HSE06@PBE predicts that rhombohedral CsGeBr₃ [#160] (applied [0001]–[11-20] shear of +0.75%) has a calculated smallest direct gap of 0.961 eV.
DFT (LDA) predicts that h-BN [#194] (+1.5% uniaxial deformation along [1-100]) has a calculated smallest direct gap of 3.305 eV. Experiment gives BN (hexagonal (layered), P63/mmc) a smallest direct gap of 6.42 eV (film, 300 K, photocurrent excitation spectroscopy).
HSE06@PBE predicts that CsCl-type CsBr [#221] (pressurized to 3 GPa) has a calculated smallest direct gap of 5.851 eV. In the lab, CsBr (Pm-3m) at ambient pressure shows a band gap of 7.3 eV.
HSE06@PBE predicts that a two-dimensional (2D) nanosheet of GeBi₂Te₄ has a calculated smallest direct gap of 0.967 eV.
HSE06@PBE predicts that a two-dimensional (2D) nanosheet of PtZrSSe₃ (biaxially strained in plane by -0.75%) has a calculated smallest direct gap of 1.663 eV.
rev-vdW-DF2 gives HfGeTi₂O₈ [#25] ((001) biaxial strain, ε = -3%) a calculated smallest direct gap of 2.949 eV.
DFT (PBE) predicts that Na₂TaNbO₆ [#146] has a calculated smallest direct gap of 2.807 eV.
DFT (LDA) gives alpha-Al2O3 [R-3c] a calculated smallest direct gap of 6.445 eV. Measurements on Al2O3 (R-3c) find a band gap of 9.0 eV (sapphire).
PBE+D3(BJ) predicts that KNaLi₂Se₂ [#99] has a calculated smallest direct gap of 2.364 eV.
DFT (PBEsol) predicts that cubic CaTiO₃ [#221] (pressurized to 1.5 GPa) has a calculated smallest direct gap of 2.343 eV. Experiment gives CaTiO3 (orthorhombic perovskite, Pnma) at ambient pressure a smallest direct gap of 3.5 eV (Gamma-Gamma, approximate).
HSE06@PBE gives ordered ZnS₀.₆₂₅Se₀.₃₇₅ [#156] (+2% (0001) biaxial strain, out-of-plane dimension fixed) a calculated smallest direct gap of 2.396 eV.
DFT (r2SCAN) predicts that BaSrZrTiO₆ [#84] has a calculated smallest direct gap of 2.951 eV.
HSE06@PBE gives thortveitite-type In₂Si₂O₇ a calculated smallest direct gap of 4.956 eV.
revPBE predicts that Pd3Nb2Se8 [Pbam] (at 6 GPa) has a calculated smallest direct gap of 0.322 eV.
GFN1-xTB (tight binding) predicts that beta-Si3N4 [P63/m] has a calculated smallest direct gap of 5.208 eV. Experiment gives Si3N4 (γ, spinel, Fd-3m) a band gap of 5.05 eV.
DFT (LDA) predicts that a two-dimensional (2D) nanosheet of SnSb₂Se₂Te₂ (remark: doubtful: the gap is so narrow that the bands may be crossed or inverted) has a calculated smallest direct gap of 0.413 eV.
GLLB-SC gives AlBN₂ [#25] (pressurized to 2 GPa) a calculated smallest direct gap of 4.619 eV.
HSE06@PBE gives Ba₂CaWS₆ [#87] ((001) biaxial strain, ε = -2%) a calculated smallest direct gap of 1.228 eV.
DFT (PBE) gives Hf3Zr2O10 [R-3m] (at 4 GPa) a calculated smallest direct gap of 3.736 eV.
PBEsol0 gives ordered InSb₀.₂₅As₀.₇₅ [#156] ((0001) biaxial strain, ε = +1.6%) (remark: doubtful: the step to a band edge, which was taken from another method's bands, may not hold here) a calculated smallest direct gap of 0.630 eV.
DFT (PBE) predicts that CdInAlO4 [R3m] (+4.5% shear strain between [11-20] and [0001]) has a calculated smallest direct gap of 1.034 eV.
PBE0@PBE predicts that ordered SnS₁.₂₅Se₀.₇₅ [#8] ((001) biaxial strain, ε = -0.5%) has a calculated smallest direct gap of 1.883 eV. Experimentally, unstrained SnS1.25Se0.75 (alloy, P-3m1) has an optical gap of 1.71 eV (300 K, piezoreflectance).
DFT (PBE) gives Zr₂HfTiO₈ [#1] a calculated smallest direct gap of 3.033 eV.
GW (G0W0@PBEsol) gives cubic SrTiO₃ a calculated smallest direct gap of 3.653 eV. Experimentally, SrTiO3 (Pm-3m) has a smallest direct gap of 3.75 eV (cubic perovskite).
HSE06@PBE gives LaYH₆O₆ [#174] ((0001) biaxial strain, ε = +2.4%) a calculated smallest direct gap of 5.455 eV.
DFT (PBEsol) predicts that Sn2GeSiO8 [P2/m] (-3% biaxial strain in the (001) plane) has a calculated smallest direct gap of 1.926 eV.
DFT (LDA) predicts that wurtzite AlSb [#186] has a calculated smallest direct gap of 0.972 eV. Experimentally, AlSb (phase not stated) has a smallest direct gap of 2.2 eV (77 K).
DFT (r2SCAN) predicts that ordered Ge₀.₂₅Si₀.₇₅O₂ [#160] has a calculated smallest direct gap of 5.475 eV.
HSE06@PBE predicts that CdMgGa₄O₈ [#216] ((001) biaxial strain, ε = -1%) has a calculated smallest direct gap of 3.901 eV.
HSE06@PBE predicts that GeY2Sb2Te7 [P3m1] (+3% biaxial strain in the (0001) plane) has a calculated smallest direct gap of 0.683 eV.
GW (G0W0@PBE) predicts that KLaO2 [R-3m] has a calculated smallest direct gap of 5.266 eV.
HSE06@PBE predicts that NbPO₅ [#129] (applied [001]–[100] shear of +4.5%) has a calculated smallest direct gap of 5.632 eV.